Computed values

Calculations on the (110) face of cadmium diarsenide in C222$_{1}$ with DFT (r2SCAN) yield an ionization potential (IP) of 4.8 eV.

Calculations on the (11-20) surface of Mg2InSbTe2 in R3m with r2SCAN+rVV10 yield an ionization potential (IP) of 5.2 eV.

Calculations on the (0001) face of molybdenite (molybdenum(IV) sulfide) in P6$_{3}$/mmc with r2SCAN+D4 yield an ionization potential (IP) of 5.7 eV. Experimentally, MoS2 (2H monolayer, P63/mmc) has an ionisation energy of 6.02 eV (monolayer, UPS).

With r2SCAN+rVV10, we obtain for the (001) face of PbBi$_{2}$Te$_{2}$Se$_{2}$ in Pnma an ionization potential (IP) of 5.3 eV.